Calculated properties

compound	space group	case	method	remark	result	expt.
Cd6 Se5 Te1	Cm	under biaxial strain of +0.8% in the (100) plane	LDA	-	volume 28.4 Å³/atom	-
VGe2 (vanadium germanide)	I4/mmm	pressure: 3 GPa	PBEsol	-	volume 14.1 Å³/atom	-
Se1 Sn1 Te1	-	two-dimensional structure, lattice fixed to that of MoSeTe	PBEsol	doubtful	density of states within about 0.2 eV of the Fermi level 0.492 states/eV per atom	-
tau-MnAl	P4/mmm	-	PBE	-	Drude plasma energy (along c) 6.555 eV; resistivity times mean free path, ρλ (mean over directions) 9.492 10⁻¹⁶ Ω m²; resistivity times mean free path, ρλ (in the basal plane) 10.68 10⁻¹⁶ Ω m²; resistivity times mean free path, ρλ (along c) 7.763 10⁻¹⁶ Ω m²	-
BaTaS3 (barium tantalum sulfide)	P63/mmc	-	PET-OMat-S (machine-learned potential)	-	volume 24.3 Å³/atom	volume 23.31 Å³/atom (diffraction)
MgZnGe2O6	R3	-1.2% uniaxial strain along [11-20]	mBJ	-	calculated band gap 4.93 eV	-
Sr-Bi compound SrBi2	Cmcm	-	r2SCAN	doubtful	density of states within about 0.2 eV of the Fermi level 0.359 states/eV per atom	-
Sr2ZrTiO6 (strontium zirconium titanium oxide)	Fm-3m	+1% uniaxial strain parallel to [111]	rigid-ion Morse (force field)	-	volume 13.2 Å³/atom	-
La2 O7 Si2	Fd-3m	-0.8% uniaxial strain parallel to [001]	r²SCAN+rVV10	-	lowest optical phonon at the zone centre (negative if imaginary) 42.73 cm⁻¹	-
Ruddlesden-Popper Sr2SnO4	I4/mmm	+2% biaxial strain in the (001) plane	WC	-	calculated smallest direct gap 2.648 eV	unstrained Sr2SnO4 (Cmce): optical gap 4.6 eV (roughly, at an unstated temperature, by optical absorption)
ScIn2AlO6	R3	-	MACE-MPA-0+D3(BJ) (machine-learned potential)	without LO-TO splitting	top optical phonon 634 cm-1	-
W-Cu compound WCu5	P6322	-	PBE	-	volume 12.8 Å³/atom	-